Computed values

At the GGA-PBE level, fluorite-type lanthanum dihydride shows a cell parameter a of 5.659 Å. In the lab, it shows a = 5.666 Å (fluorite, 298 K).

At the BLYP level, A-type dipraseodymium trioxide (space group P-3m1) (remark: 4f levels left out) shows a theoretical E_gap of 3.78 eV. Experiment gives Pr2O3 (P-3m1) a band gap of 3.5 eV (optical spectra).

According to revPBE, RbTiO(PO4) (RTP) (space group Pna21) has a bulk modulus K of 69 GPa.

At the HSE06+D3 level, CsCl-type TmCd (space group Pm-3m) shows a Debye temperature of 227 K.

According to MS2, wurtzite aluminium nitride has a cell parameter a of 3.103 Å and a length of lattice vector c of 4.974 Å. Experiment gives it a = 3.11, c = 4.979 Å (hexagonal).

At the r2SCAN+rVV10 level, RbTi2(PO4)3 (space group R-3c) shows a cell parameter a of 8.300 Å and a length of lattice vector c of 23.657 Å. As measured, RbTi2(PO4)3 (R-3c) has a = 8.35, c = 23.43 Å (rhombohedral).

According to DD-RSH-CAM with spin-orbit coupling, KNb3O8 (space group Cmcm) (on the r2SCAN structure) has a theoretical E_gap of 5.69 eV. Measurements on it find an optical gap of 3.7 eV (at an unstated temperature, on a powder).

At the HSE06+D3 level, layered perovskite distrontium titanate shows an E_f of -3.29 eV per atom. Experiment gives it a formation enthalpy of -2288 kJ/mol, or -3.387 eV/atom (298 K, Kubaschewski's thermochemical tables).

At the G0W0 from HSE06 level, In(OH)3 (indium trihydroxide) (space group R-3) (geometry: r2SCAN) shows a theoretical minimum direct band gap of 6.28 eV. As measured, In(OH)3 (Im-3) has a band gap of 5.17 eV.

At the GGA-PBEsol level, LiZnN (lithium zinc nitride) (space group F-43m) shows a volume per atom of 9.5 Å³ per atom. As measured, LiZnN (F-43m) has a volume of 9.67 Å³/atom (diffraction).

According to vdW-DF-cx, rock-salt NbC (space group Fm-3m) (remark: without LO-TO splitting) has a highest optical phonon frequency at Γ of 539 cm-1. Experimentally, it has a zone-centre TO phonon of 17 THz (zone-centre optical mode, TO and LO not distinguished).

At the GGA-PBEsol level, tetragonal scheelite bismuth vanadium tetraoxide (space group I41/a) shows a cell parameter a of 5.108 Å and a length of lattice vector c of 11.578 Å. In the lab, BiVO4 (I41/a) shows a = 5.147, c = 11.722 Å (tetragonal scheelite type).

At the HSE06+D3 level, bixbyite In2O3 (space group Ia-3) shows a volume per atom of 12.8 Å³ per atom. In experiments on In2O3 (Ia-3), the volume is 12.94 Å³/atom (diffraction).

According to r2SCAN+D4, double perovskite barium zinc tungstate has a static ε_r of 30.5. When it is measured, the static permittivity is 28.1 (ceramic, at 8 GHz, sintered at 1340 C).

At the LC-ωPBE level, Ba2B10O17 (space group P-1) (geometry: r2SCAN) shows a theoretical E_gap of 13.28 eV.

At the PBE0 level, Th2Se5 (space group Pbcn) shows a volume per atom of 24.4 Å³ per atom. In the lab, it shows a volume of 24.07 Å³/atom (diffraction).